barium yttrium zinc germanide (BaYZn₂Ge₂) (space group P-3m1) by r2SCAN meta-GGA → V/N 23.6 A^3/atom
Ba₂N₂F (space group C2/c) by r2SCAN meta-GGA → lowest Γ-point phonon frequency excluding acoustic modes (imaginary reported as negative) 66.40 cm-1
Si₅C (space group Imm2), at 6 GPa by r2SCAN meta-GGA → density of states within about 0.2 eV of the Fermi energy 0.055 states/eV per atom
BaRu₂S₄O₂ (space group C2) by DFT (PBEsol) → density of states within about 0.2 eV of the Fermi energy 0.268 states/eV per atom, GH 15.94 GPa, E_VRH 43.67 GPa, Hill-averaged Poisson ratio 0.370, vL (polycrystal) 4.065 km/s, S-wave velocity of the polycrystalline material 1.847 km/s
cadmium mercury zinc selenide (CdHg₂Zn₂Se₅) (space group I-4m2), -2% biaxial strain in the (001) plane by DFT (PBEsol) → strain-induced change in total energy 3.508 meV atom⁻¹, average in-plane stress (tensile positive) -1.100 GPa
Sr₂SeTe (space group R-3m) by RPA@r2SCAN → E_form -2.17 eV/atom
MoCu₃ intermetallic (space group Pmmn), on the lattice of MoNi3 by r2SCAN meta-GGA → calculated electronic band gap 0.00 eV
CaF2-type NiSi₂ by BEEF-vdW → V/N 13.5 A^3/atom; vs experiment: volume 13.17 Å³/atom (diffraction)
PdCuIn₄ intermetallic (space group P4/mmm) by DFT (PBEsol) (remark: without LO-TO splitting) → highest-frequency Γ mode without LO–TO splitting 176 cm-1
SrZnInAl2 (space group Imm2) by DFT (PBEsol) → density of states within about 0.2 eV of the Fermi energy 0.229 states/eV per atom, GH 41.31 GPa, E_VRH 99.54 GPa, free-carrier plasma energy averaged over all directions 4.486 eV, ⟨ρλ⟩ (orientational average) 22.84 10⁻¹⁶ Ω m², Hill-averaged Poisson ratio 0.205
Ag2CdS4 (space group I41/a) by DFT (PBEsol) → GH 19.06 GPa, E_VRH 52.28 GPa, elastic constant C11 89.51 GPa, elastic constant C12 41.25 GPa, elastic constant C13 62.30 GPa, elastic constant C33 121.3 GPa
C49 ZrSi₂, -3% biaxial strain in the (001) plane by OFR2 → density of states within about 0.2 eV of the Fermi energy 0.196 states/eV per atom, strain-induced change in total energy 24.93 meV atom⁻¹, average in-plane stress (tensile positive) -8.339 GPa